First-principles data

[r²SCAN+rVV10] CaLa2Te4 (calcium lanthanum telluride) (space group I-42d, No. 122): total magnetic moment per atom = 0.00 μB/atom
[r2SCAN] Ag5Pb2O6 (silver lead oxide) (space group P3, No. 143): cell volume per atom = 15.3 Å³/atom [experiment: Ag5Pb2O6 (P-31m): volume 15.03 Å³/atom (diffraction)]
[r2SCAN] Rb4NiO2I3 (space group P-1, No. 2): E_form = -1.50 eV atom⁻¹
[r²SCAN+rVV10] TlMn3O6 (thallium manganese oxide) (space group C2/m, No. 12): cell volume per atom = 12.4 Å³/atom
[r²SCAN+rVV10] KBiGeS4 (space group P21/c, No. 14): volumetric mass density = 4.12 g/cm³, energy relative to competing phases = -12 meV/atom, atomisation energy per atom = 3.59 eV atom⁻¹ [experiment: KBiGeS4 (monoclinic): density 4.045 g/cm³ (calculated from X-ray cell)]
[r2SCAN] Li2RhF7 (space group P42/m): mass of F2 liberated in step 1 per unit mass of starting material = 7.6 %
[r2SCAN] CuO (space group P42/m): cell volume per atom = 10.0 Å³/atom [experiment: CuO (C2/c): volume 10.11 Å³/atom (diffraction)]
[r²SCAN+U] CuMn2F6 (copper manganese fluoride) (space group P21/c, No. 14): E_form = -2.57 eV atom⁻¹